anti-ReO3 Cu3N: calculated and measured properties

### Band gap
| source | value | notes |
|---|---|---|
| WC | 0.17 eV | calculated |
| r2SCAN+D3(BJ)-ATM | 0.20 eV | calculated |
| PBEsol | 0.00 eV | calculated |
| LDA | 0.00 eV | calculated |
| r2SCAN's gap plus its shift to 300 K, by r2SCAN's harmonic phonons, and in part a learned potential's expansion of a structure that it relaxed and DFT didn't, on the r2SCAN structure | 0.28 eV | calculated |
| GLLB-SC, on the r2SCAN structure | 1.42 eV | calculated |
| mBJ | 0.29 eV | calculated |
| PBE0 | 1.58 eV | calculated |
| MGGAC | 0.26 eV | calculated |
| LAK, on the r2SCAN structure | 0.38 eV | calculated |
| PBE | 0.22 eV | calculated |
| TPSSh | 0.68 eV | calculated |
| GW (G₀W₀@r2SCAN) | 0.21 eV | calculated |
| r2SCAN | 0.23 eV | calculated |
| expt. | 1.75 eV | - |
| expt. | 1.92 eV | optical gap, anti-ReO3, UV-vis absorption |

### Formation energy
| source | value | notes |
|---|---|---|
| revPBE+D3 | 0.543 eV/atom | calculated |
| LDA | 0.203 eV/atom | calculated |
| HSE06 | 0.195 eV/atom | calculated |
| MS2 | 0.378 eV/atom | calculated |
| HSE06+D3 | 0.326 eV/atom | calculated |
| SCAN | 0.246 eV/atom | calculated |
| PBE0 | 0.185 eV/atom | calculated |
| r2SCAN0 | 0.127 eV/atom | calculated |
| the RPA on formation and cohesion (on PBEsol's orbitals) | 0.28 eV/atom | calculated |
| PBEsol | 0.272 eV/atom | calculated |
| r2SCANh | 0.189 eV/atom | calculated |
| r2SCAN | 0.238 eV/atom | calculated |
| r2SCAN+D4 | 0.252 eV/atom | calculated |
| PBE | 0.295 eV/atom | calculated |
| expt. | 75 kJ/mol, or 0.194 eV/atom | formation enthalpy, 298 K |
| expt. | 17.8 kcal/mol, or 0.193 eV/atom | formation enthalpy, 298 K |
| expt. | 17.78 kcal/mol, or 0.1928 eV/atom | formation enthalpy, 298 K |
| expt. | 18 kcal/mol, or 0.195 eV/atom | formation enthalpy, 298 K |

### Volume
| source | value | notes |
|---|---|---|
| LDA | 13.01 Å³/atom | calculated |
| r2SCAN+D4 | 13.44 Å³/atom | calculated |
| revPBE | 14.36 Å³/atom | calculated |
| SOGGA11 | 14.18 Å³/atom | calculated |
| SCAN | 13.44 Å³/atom | calculated |
| PBEsol | 13.39 Å³/atom | calculated |
| PBE+D3 | 13.53 Å³/atom | calculated |
| PBE0 | 13.92 Å³/atom | calculated |
| r2SCAN0 | 13.69 Å³/atom | calculated |
| PBE | 14.02 Å³/atom | calculated |
| PET-OMAD-S+D3(BJ) (machine-learned potential) | 12.98 Å³/atom | calculated |
| rev-vdW-DF2 | 14.07 Å³/atom | calculated |
| r2SCAN-L | 13.82 Å³/atom | calculated |
| HSE06 | 13.91 Å³/atom | calculated |
| expt. | 13.87 Å³/atom | diffraction |